Task: estimate the PBEsol result for CuHfF$_{6}$ (P$\bar{1}$) (+1.5% shear strain between [100] and [010]).
Answer: density of states within about 0.2 eV of the Fermi level 0.816 states/eV per atom and energy relative to the unstrained cell 0.469 meV/atom

Q: What does SevenNet-l3i5+D3(BJ) (machine-learned potential) give for LaBiAl2O6 (P42/mcm)?
A: The volume is 10.8 Å³ per atom.

Task: estimate the PBEsol result for HfV (P$\bar{6}$m2).
Answer: formation energy 0.39 eV per atom

Task: estimate the HSEsol result for Al$_{3}$NSb$_{2}$ (P3m1).
Answer: calculated band gap 0.00 eV

Q: What does PBE give for the tungsten vanadium sulfide WVS4 (P-6m2)?
A: The density of states within about 0.2 eV of the Fermi level is 0.276 states/eV per atom, the spin polarisation near the Fermi level is -41.08 % and the largest spin moment on one atom is 0.907 μB.

Task: estimate the PBE+D3(BJ) result for thortveitite-type magnesium pyrophosphate (+1.6% biaxial strain in the (001) plane).
Answer: hole mass (harmonic mean over directions) 2.175 m_e

Task: estimate the PBEsol result for CuIn2GeO6 (P-6m2) (+2.4% biaxial strain in the (0001) plane).
Answer: volume 11.9 Å³ per atom

Task: estimate the WC+SOC result for Li2AgBi (Fm-3m).
Answer: density of states within about 0.2 eV of the Fermi level 0.280 states/eV per atom and mean Fermi velocity 7.503 10⁵ m/s

Task: estimate the SevenNet-0 (machine-learned potential) result for Mn$_{4}$GaAlB$_{4}$ (C2/m).
Answer: bulk modulus 209 GPa

Q: What does r2SCAN give for Mg$_{2}$ZrVS$_{6}$ (R3) (remark: doubtful: it includes the strain energy of another functional's geometry)?
A: The formation energy is -1.44 eV per atom.

Q: What does SevenNet-0+D3(BJ) (machine-learned potential) give for PbAl2TiO6 (P4/mmm)?
A: The lowest optical phonon at the zone centre (negative if imaginary) is -361.1 cm⁻¹.

Task: estimate the PBEsol result for hcp In (P63/mmc) (started as hcp).
Answer: volume 25.7 Å³ per atom
When In (I4/mmm) is measured, the volume is 25.49 Å³/atom (diffraction).